DFT results

cubic In8Pd3Ni (Pm-3m) was studied in DFT-PBEsol, where its theoretical band gap equals 0.00 eV.
LaPdAu2 (R3m) was studied in SevenNet-l3i5 (machine-learned potential), where its volume per atom equals 22.8 A^3/atom.
Within CHGNet 0.3.0 (machine-learned potential), orthorhombic InCu2 (Cmcm) (+1% isotropic strain within the (001) plane) (remark: without LO-TO splitting) is found to have a highest Γ-point phonon frequency of 204 cm⁻¹.
Within DFT-PBEsol, Pt2Si (I4/mmm) is found to have a mean density of states in a window of roughly ±0.2 eV centred on EF of 0.344 states/eV per atom and a mean Fermi speed of 7.782 10⁵ m/s.
rhombohedral Al3In2P2Sb3 (R3m) was studied in PET-OMat-S (machine-learned potential), where its bulk modulus K equals 51 GPa.
Within DFT-HSE06, cubic ZnCu2Sc (Fm-3m) is found to have a mean density of states in a window of roughly ±0.2 eV centred on EF of 0.504 states/eV per atom and a mean Fermi speed of 6.043 10⁵ m/s.
Within rev-vdW-DF2, NaScIn2Cl6 (R3) (remark: doubtful) is found to have a theoretical direct band gap of 3.017 eV.
tetragonal MgCsRbCl4 (I4mm) was studied in PET-OMat-S (machine-learned potential) (remark: without LO-TO splitting), where its highest Γ-point phonon frequency equals 254 cm⁻¹.
Within PET-OMat-S+D3(BJ) (machine-learned potential), tetragonal ZrHfN2O (I4mm) is found to have a volume per atom of 17.4 A^3/atom.
Within DFT-HSE06, tetragonal PbFeMn2 (P4/mmm) is found to have a net magnetization of 2.92 μ_B/atom.
Within rVV10, monoclinic ScBrI2 (C2/m) (under 3 GPa) is found to have a lowest optical-branch frequency at the BZ center (negative for an imaginary mode) of 46.82 cm⁻¹.
tetragonal Cd4S3Te (P-4m2) was studied in vdW-DF2 (remark: without LO-TO splitting), where its highest Γ-point phonon frequency equals 244 cm⁻¹.
rhombohedral Sb2S2Se (R-3m) was studied in optB86b-vdW, where its theoretical direct band gap equals 0.327 eV. In the lab, Sb2S2Se (alloy, Pnma) shows a band gap of 1.42 eV (film, optical transmission).
Within TASK, monoclinic Au3Li3H4F2 (Cm) is found to have a CBM effective mass of 0.28 m0.
Within HSE12, InGa4P2As3 (R3m) is found to have a theoretical band gap of 1.69 eV.
hcp Cd (P63/mmc) (-2.25% uniaxial strain along [11-20], other dimensions held) was studied in rSCAN, where its mean density of states in a window of roughly ±0.2 eV centred on EF equals 0.260 states/eV per atom, its strain energy per atom equals 3.664 meV atom⁻¹ and its uniaxial stress (+ tensile, − compressive) equals -2.306 GPa.